RuPd intermetallic in Pm-3m by DFT (PBEsol) => density of states within about 0.2 eV of the Fermi level 1.107 states/eV per atom, mean Fermi velocity 4.744 10⁵ m/s
Cs2SiCl2F4 in I4/mmm, biaxially strained by -0.5% in the (110) plane by r2SCAN meta-GGA => strain normal to the (110) plane 0.385 %
Cd5S4Se in I4/mmm by rSCAN => calculated band gap 0.3 eV
cadmium mercury telluride (Cd3HgTe4) in Pm, -3% uniaxial strain parallel to [010] by PBE+D3 (remark: doubtful: the gap is so narrow that the bands may be crossed or inverted) => calculated smallest direct gap 0.119 eV [lab value: Cd0.75Hg0.25Te (alloy, F-43m): optical gap = 1.03 eV (film, electrodeposited, annealed at 300 C, optical absorption)]
EuFe2PAs in I4mm by DFT (PBE) => magnetic moment 1.4 μB/atom
cesium potassium cobalt fluoride (Cs2KCoF5) in P4/mbm by PBE+U => largest spin moment on one atom 2.730 μB
rutile MoO2 in P42/mnm by PW91 => density of states within about 0.2 eV of the Fermi level 0.360 states/eV per atom, spin polarisation near the Fermi level 43.38 %, largest spin moment on one atom 1.608 μB
Mn2BO4 in P21/c by PBE+U => largest spin moment on one atom 4.600 μB
Rb2Fe3ZrF12 in C2/m by PBE+U => magnetic moment 0.2 μB/atom
cadmium zinc oxide (Cd3Zn4O7) in Imm2 by SevenNet-0 (machine-learned potential) => volume 14 Å³/atom
hafnium zirconium cobalt phosphide (HfZrCoP) in P21/m by PW91 => formation energy -0.9 eV/atom
W2GeSi3 in Pm by DFT (PBEsol) => volume 14 Å³/atom
Pb5STe4 in I4/mmm, +1.12% shear strain between [001] and [100] by PET-MAD-S 1.6 (machine-learned potential) => energy relative to the unstrained cell 0.106 meV/atom, shear stress 0.099 GPa
4H-Ge, pressure: 6 GPa by PBE0 => calculated smallest direct gap 1.457 eV
indium hafnium manganese silicide (In2HfMnSi2) in P-3m1 by DFT-LDA => magnetic moment 0.5 μB/atom
BeZn2S2Se in P3m1 by PET-OMAD-S (machine-learned potential) => formation energy -0.8 eV/atom
millerite (NiS) by DFT (PBE) => density 5.437 g/cm³, mean distance to the nearest neighbour 2.254 Å, lattice constant a 9.575 Å, lattice constant c 3.142 Å, shortest distance from Ni to another atom 2.254 Å [lab value: density = 5.374 g/cm³ (rhombohedral, calculated from X-ray cell), a = 9.61, c = 3.14 Å (millerite)]
hafnium tin selenide (HfSn3Se8) in Cmmm by DFT (PBEsol) => volume 25 Å³/atom
La2GeSiO7 in Cm by HSE06 hybrid DFT => calculated smallest direct gap 6.070 eV
silver zirconium chromium fluoride (Ag2Zr2CrF14) in C2 by PBE+U => lattice constant a 9.093 Å, lattice constant b 6.912 Å, lattice constant c 9.407 Å, β of the conventional cell 92.20 °
Cd4SSeTe2 in P-42m by PET-OMat-S+D3(BJ) (machine-learned potential) => elastic constant C44 17.16 GPa, Poisson's ratio (Hill average) 0.375, longitudinal speed of sound in a polycrystal 3.388 km/s, transverse speed of sound in a polycrystal 1.515 km/s, elastic Debye temperature 162.6 K
2H-GaAs by DFT (PBEsol) => volume 23 Å³/atom [lab value: GaAs (F-43m): volume = 22.59 Å³/atom (diffraction)]
cubic BAs in F-43m, at 3 GPa by HSE06 hybrid DFT => calculated band gap 1.8 eV [lab value: BAs (cubic (zinc blende), F-43m) at ambient pressure: band gap = 1.82 eV (single crystal, 300 K, UV-visible absorption)]
indium aluminum oxide (InAl3O6) in R32, R3 configuration, 38% heteroatomic pairs by DFT (PBE) => electron effective mass 0.35 m_e
SnSi7C8 in P3m1, biaxially strained by +0.8% in the (0001) plane by r2SCAN meta-GGA => strain normal to the (0001) plane -0.155 %
SiGe in P3m1, at 2 GPa by GFN1-xTB (tight binding) => lowest optical phonon at the zone centre (negative if imaginary) 53.16 cm⁻¹
In2BiSbTe4 in C2/m by DFT (PBEsol) => formation energy -0.2 eV/atom
MgCdZn2O4 in Pm by MACE-MPA-0 (machine-learned potential) => lowest optical phonon at the zone centre (negative if imaginary) 45.55 cm⁻¹
MoSe2, sheet by HSE06 hybrid DFT => calculated smallest direct gap 1.896 eV
tetragonal BaTiO3, biaxially strained by +0.8% in the (110) plane by DFT (PBE) => volume 14 Å³/atom [lab value: unstrained BaTiO3 (P4mm): volume = 12.86 Å³/atom (diffraction)]
molybdenum sulfide (MoS2), atomically thin sheet, biaxial strain ε∥ = +1.5% by DFT-LDA => electron affinity 4.6 eV
ScAsSe2Te, atomically thin sheet, at the lattice parameters of ScSbSe2Te by DFT (PBEsol) (remark: without LO-TO splitting) => highest zone-center phonon 258 cm-1